Computed values

Y3SnC (Pm-3m) by r²SCAN -> V/N 23 Å^3/atom
beryllium-doped GaAs with a dopant concentration of 10^20.3 cm⁻³, grown at 600 °C and anion share 0.7 by VASP (PBEsol) -> log10 of the hole concentration in cm⁻³ 20.30, dopant supersaturation -0.196 eV
C15 HfW2 (Fd-3m), (311) surface by GGA-PBE -> γ_surf 3.0 J/m²
NV⁻ center in 3C-SiC with C at a side site under (+1.2, +2, −2)% strain by VASP (PBE) -> zero-field splitting D 1328 MHz, zero-field splitting parameter E 548 MHz, ¹³C isotropic hyperfine constant a at the C1 site 41.3 MHz
HgCdO2 (R-3m) by r2SCAN+rVV10 -> V/N 16 Å^3/atom; vs lab value: HgCdO2 (C2/m): volume = 15.04 Å³/atom (diffraction)
PdTlPbBi (Cmc21), (111) surface by r2SCAN+rVV10 -> γ_surf 0.7 J/m²
aluminum containing trace silicon at 155 °C under an applied +0.7 GPa by PBEsol barriers and modes in the five-frequency model (remark: positive pressure is hydrostatic tension) -> log10 impurity diffusivity [cm^2/s] -16.41
ScRuGe (P-62m) by r²SCAN -> formation energy per atom -0.8 eV per atom
CuZn2AlS4 (Pnma) by B3LYP -> calculated bandgap energy 3.2 eV
MoCoP (Pnma) by r²SCAN (remark: the magnetic order is undecided) -> maximum local magnetic moment 0.38 Bohr magnetons, magnetisation μ_0M 0.04 T, abs(P(E_F)) 38 %, energy of the lowest non-ferromagnetic order relative to the ferromagnetic state 3 meV per magnetic atom
Li3ZnGaS4 (Pc) by r²SCAN -> density 2.89 g/cm³, signed distance to the hull of all other phases (positive above) 44 meV atom⁻¹, E_coh 3.53 eV per atom
BaAg2Al2 (I4/mmm) by GGA-PBE -> V/N 24 Å^3/atom
CaAu2 (Imma), (010) surface by r2SCAN+rVV10 -> γ_surf 1.1 J/m²
CuGaO2 containing 10^20.45 Mg atoms/cm³, grown at 1100 °C, anion richness 0.66 (0 = anion-poor, 1 = anion-rich) and copper share 1 by our DFT code (r2SCAN) -> log10 of the hole concentration in cm⁻³ 20.22, dopant supersaturation -0.659 eV
YSI (001) (Pmmn) by HSE06, with the vacuum from r2SCAN+rVV10 -> HSE06 ionisation potential (IP) for the lowest-energy facet 6.93 eV, HSE06 electron affinity 3.63 eV
La2AuO2 (I4/mmm) by r2SCAN+rVV10 -> formation energy per atom -2.8 eV per atom
YBiCl6 (R-3) by HSE -> calculated bandgap energy 4.6 eV
defect formed in In2O3 by removing 3 In and inserting 2 Sn (charge state −1, geometry 947994) by our DFT code (PBEsol) -> E_rel (start = 0) -0.15 eV
CoSbTe (100) (P2_1/c), no spin by r2SCAN+rVV10 -> work function Φ 4.7 eV
CuI (P42/mnm) by r2SCAN+rVV10 -> V/N 27 Å^3/atom; vs lab value: CuI (F-43m): volume = 27.74 Å³/atom (diffraction)
SrY2S4 (Fd-3m) by r²SCAN -> density 3.28 g/cm³, signed distance to the hull of all other phases (positive above) 83 meV atom⁻¹, E_coh 5.50 eV per atom; vs lab value: SrY2S4 (Th3P4 type, I-43d): density = 4.25 g/cm³ (X-ray density)
Nd3Sc4Mg13 (P4mm) by r²SCAN -> density 3.11 g/cm³, signed distance to the hull of all other phases (positive above) 25 meV atom⁻¹, N(E_F) 0.56 per eV per atom
CsTaV2O8 (P21/m) by r²SCAN -> V/N 17 Å^3/atom
CoAl3O6 (R3) by r2SCAN+U -> V/N 9 Å^3/atom